K2Zn(CN)4 (Fd-3m): calculated and measured properties

Volume: calculated: vdW-DF2 22.92 Å³/atom; r²SCAN 22.23 Å³/atom; r2SCAN+rVV10 21.7 Å³/atom; LDA 20.35 Å³/atom; rev-vdW-DF2 22.18 Å³/atom; vdW-DF-cx 22.47 Å³/atom; BLYP 24.01 Å³/atom; HSE06+D3 21.91 Å³/atom; PBE0 22.88 Å³/atom; GGA-PBE 23.21 Å³/atom; GGA-PBEsol 22.01 Å³/atom; AM05 22.99 Å³/atom; BEEF-vdW 23.5 Å³/atom; HSE 22.93 Å³/atom | experiment: 22.41 Å³/atom (diffraction)
Formation energy: calculated: r2SCAN+D4 -0.2 eV/atom; HSEsol -0.105 eV/atom; BLYP -0.263 eV/atom; HSE -0.14 eV/atom; PBE0 -0.148 eV/atom; revTPSS -0.147 eV/atom; GGA-PBE -0.137 eV/atom; revPBE -0.143 eV/atom; LDA -0.103 eV/atom; GGA-PBEsol -0.079 eV/atom; r2SCANh -0.204 eV/atom; optB86b-vdW -0.173 eV/atom; r²SCAN -0.205 eV/atom; HSE06+D3 -0.13 eV/atom | experiment: -100 kJ/mol, or -0.09422 eV/atom (formation enthalpy, 298 K)
Density: calculated: r²SCAN 1.68 g/cm³ | experiment: 1.673 g/cm³ (pycnometry); 1.647 g/cm³
Lattice constant a: calculated: LDA 12.14 Å; vdW-DF-cx 12.55 Å; optB88-vdW 12.45 Å; AM05 12.65 Å; GGA-PBE 12.69 Å; r2SCAN+D4 12.46 Å; r²SCAN 12.51 Å; BLYP 12.83 Å; LAK 12.43 Å; GGA-PBEsol 12.47 Å; vdW-DF2 12.64 Å; PBE0 12.63 Å; PBE+D3 12.52 Å; HSE 12.64 Å | experiment: 12.54 Å (spinel)